Calculations on Zn2SSe in Cm (+1% uniaxial strain along [100]) with MACE-MPA-0 (machine-learned potential) yield a V/N of 22.1 Å³/atom.
With PET-OMAD-S (machine-learned potential), we obtain for Pd$_2$ZrMg in No. 65 (+1.5% biaxial strain in the (100) plane) (remark: doubtful: it relaxed to a cell whose proportions differ from the given one's by over 8%) a V/N of 17.3 Å³/atom.
Calculations on Sn$_2$Pb$_3$S$_3$Te$_2$ in No. 160 with PBEsol yield a V/N of 27.7 Å³/atom.
Calculations on CdAgCsS$_2$ in No. 119 with SevenNet-0 (machine-learned potential) yield a V/N of 27.8 Å³/atom.
With PET-MAD-S 1.6+D3(BJ) (machine-learned potential), we obtain for AuCa$_2$O$_2$I in No. 166 (+0.75% biaxial strain in the (10-10) plane) a V/N of 21.3 Å³/atom.
With HSE06, we obtain for V8CrMn in C2/m a V/N of 12.5 Å³/atom.
Calculations on strontium orthostannate in No. 138 (+2.4% biaxial strain in the (001) plane) with PET-OMAD-S (machine-learned potential) yield a V/N of 15.2 Å³/atom.
Measurements on C10H6N2O4 (P-1) at ambient pressure find a volume of 10.78 Å³/atom (diffraction). Calculations on C$_{10}$H$_6$N$_2$O$_4$ in No. 2 (at 1.5 GPa) with PET-OMat-S+D3(BJ) (machine-learned potential) yield a V/N of 9.0 Å³/atom.
Calculations on Ni$_3$Ca$_2$ in No. 164 with SevenNet-l3i5 (machine-learned potential) yield a V/N of 22.7 Å³/atom.
As measured, Ga2SrTe4 (Cccm) has a volume of 32.54 Å³/atom (diffraction). Calculations on Ga$_2$SrTe$_4$ in No. 66 with PET-OMat-S (machine-learned potential) yield a V/N of 34.3 Å³/atom.
As measured, CdTiO3 (Pna21) has a volume of 11.03 Å³/atom (diffraction). Calculations on CdTiO3 in I4/mcm with r²SCAN yield a V/N of 11.1 Å³/atom.
With r²SCAN, we obtain for Sn$_2$InCuO$_6$ in No. 146 (-1.5% uniaxial strain along [0001]) a V/N of 12.3 Å³/atom.
Calculations on InGaSSe in R3m with LDA yield a V/N of 24.2 Å³/atom.
Calculations on monoclinic TaBiBa$_2$O$_6$ with PET-OMat-S+D3(BJ) (machine-learned potential) yield a V/N of 15.9 Å³/atom.
In the lab, unstrained Cu3Pd (Pm-3m) shows a volume of 12.56 Å³/atom (diffraction). With r²SCAN, we obtain for Cu3Au-type Cu$_3$Pd (-0.75% uniaxial strain along [110]) a V/N of 12.4 Å³/atom.
Calculations on Pt$_2$SnO$_6$ in No. 12 with SevenNet-l3i5+D3(BJ) (machine-learned potential) yield a V/N of 12.7 Å³/atom.
In the lab, MgAg (Pm-3m) shows a volume of 16.85 Å³/atom (diffraction). Calculations on B2 MgAg with MACE-MPA-0 (machine-learned potential) yield a V/N of 18.5 Å³/atom.
Calculations on cubic perovskite TaSrO$_3$ in No. 221 with r2SCAN+rVV10 yield a V/N of 13.0 Å³/atom.
With r²SCAN, we obtain for Ti3Te4 in R-3 a V/N of 28.8 Å³/atom.
With PET-OMat-S (machine-learned potential), we obtain for IrRbCs$_2$F$_6$ in No. 87 a V/N of 21.1 Å³/atom.
With PET-OMAD-S+D3(BJ) (machine-learned potential), we obtain for Al$_2$TeSe in No. 164 a V/N of 26.1 Å³/atom.
With PBEsol, we obtain for Sn$_6$Ge$_3$Si$_5$ in No. 160 a V/N of 26.5 Å³/atom.
With HSE06, we obtain for Cd$_4$MgO$_5$ in No. 87 a V/N of 12.5 Å³/atom.
Calculations on cubic Laves phase Pt$_2$Ca with MACE-MPA-0 (machine-learned potential) yield a V/N of 19.0 Å³/atom.